Calculated properties

[vdW-DF-cx] ZnO (remark: doubtful: it includes the strain energy of another functional's geometry): ΔEf = -1.53 eV per atom; vs experiment: formation enthalpy -348.3 kJ/mol (zincite, 298 K)
[SevenNet-0 (machine-learned potential)] CrB-type SrSi (Cmcm): ΔEf = -0.47 eV per atom; vs experiment: formation enthalpy -103.4 kJ/mol, or -0.5358 eV/atom (powder, 298 K, Knudsen effusion mass spectrometry and weight loss)
[LDA] ZnMg₄O₅ (Immm): ΔEf = -2.83 eV per atom
[PBE] HfZrSr₂O₆ (I4/m) (remark: doubtful: it includes the strain energy of another functional's geometry): ΔEf = -3.36 eV per atom